[LAK] TaCr4C5 (space group R-3m), FM: magnetization M = 0.75 μB per atom
[DFT-r2SCAN] GeSi11 (space group Cm), (001) biaxial strain, ε = -1.6%: theoretical bandgap energy = 0.40 eV
[GW (G₀W₀@PBE)] rock-salt RbBr (space group Fm-3m): theoretical minimum vertical band gap = 6.782 eV; vs experiment: band gap 7.5 eV (at an uncertain temperature)
[DFT-PBE] InScAl2O6 (space group P21/c), (001) biaxial strain, ε = -0.5%: theoretical minimum vertical band gap = 2.001 eV
[MEAM (force field)] MnFe2Ni (space group P4mm): compression modulus = 165 GPa
[PBE+D3(BJ)] Hf4S5SeTe2 (space group P3m1), P = 2 GPa: lattice parameter along the a axis = 3.551 Å, cell parameter along the c axis = 24.59 Å, theoretical density = 7.471 g cm⁻³, average nearest-neighbor distance = 2.607 Å
[DFT-PBE] CaMgNH (space group I41md), +0.75% biaxial strain in the (100) plane: atomic volume = 13.7 Å^3/atom
[DFT-r2SCAN] WMoO6 (space group Imma): atomic volume = 14.1 Å^3/atom
[DFT (LDA)] Zr2NbN3 (space group P-6m2): DOS within ~0.2 eV of EF = 0.577 states/eV per atom
[DFT-r2SCAN] Li2InAs (space group P63/mmc), P = 2 GPa: DOS within ~0.2 eV of EF = 0.367 states/eV per atom
[DFT-r2SCAN] ZnCdV2O7 (space group C2/m), C2 ordering, 67% unlike pairs (remark: doubtful: it includes the strain energy of another functional's geometry): ΔE relative to the C2 ordered structure (100% unlike pairs) = -2.594 meV atom⁻¹
[GW (G₀W₀@PBE)] Föppl-structure LiO, +1% strain along the [11-20] axis, no transverse cell relaxation: theoretical minimum vertical band gap = 5.327 eV; vs experiment: unstrained LiO (P63/mmc): optical gap 3.0 eV (powder, 295 K, UV/Vis diffuse reflectance)
[DFT (LDA)] TiZrO4 (space group Cmmm), on the lattice of HfZrO4: direction-averaged hole mass mh (harmonic mean) = 2.074 m0
[DFT (LDA)] MgSnO2 (space group P4mm): atomic volume = 16.7 Å^3/atom
[DFT-r2SCAN] BaSrMn2O6 (space group Fm-3m) (remark: not the ground state; doubtful): DOS within ~0.2 eV of EF = 0.139 states/eV per atom, spin polarisation near the Fermi level = 11.22 %
[optB88-vdW] ScAlO3 (space group R32) (remark: doubtful): conduction-band effective mass = 1.88 m0
[DFT-PBE] CsLiI2 (space group P-3m1) (remark: doubtful): direction-averaged hole mass mh (harmonic mean) = 1.004 m0
[DFT-HSE06] wurtzite InP: theoretical minimum vertical band gap = 1.296 eV; vs experiment: InP (P63mc): band gap 1.42 eV (nanostructure, 300 K, photoluminescence)
[DFT-PBEsol] TaSTe (space group F-43m) (remark: doubtful: the cell is unstable against strain in DFT): elastic stiffness constant C11 = 15.32 GPa, elastic stiffness constant C12 = 66.59 GPa, elastic stiffness constant C44 = -9.95 GPa
[WC] Ga3AlP3As (space group Cm), +1.5% uniaxial strain along [010]: theoretical bandgap energy = 1.29 eV
[DFT-PBE] LaMnNi4Sn (space group P63/mmc): magnetization M = 0.53 μB per atom
[MACE-MPA-0 (machine-learned potential)] LiInO2 (space group P-6m2), at 4 GPa, starting from the P3m1 structure: H − H(P-6m2) = 0.000 meV atom⁻¹
[DFT-PBEsol] HgCu7S6Te2 (space group P3m1): E_f = -0.13 eV/atom
[GW (G₀W₀@PBE)] rutile GeO2 (space group P42/mnm), -4.5% uniaxial strain along [001]: theoretical bandgap energy = 4.02 eV; vs experiment: unstrained GeO2 (rutile, P42/mnm): band gap 4.68 eV (10 K, optical absorption)